First-principles data

AgZr₃ (Pm3̄m, cubic), -1% (001) biaxial strain
functional: MACE-MPA-0 (machine-learned potential)
V/N: 21.3 Å³/atom
experiment: unstrained AgZr3 (P4/mmm): volume 20.78 Å³/atom (diffraction)

Bi₃Sb (Pm, monoclinic), uniaxial strain ε = +2.25% along [001]
functional: DFT (LDA)
V/N: 33.7 Å³/atom

ScNaTe₂ (I4/mcm, tetragonal), at 1 GPa
functional: DFT-PBEsol
V/N: 28.5 Å³/atom

NiPdSi₄ (R3̄m, rhombohedral)
functional: DFT-PBE
V/N: 15.0 Å³/atom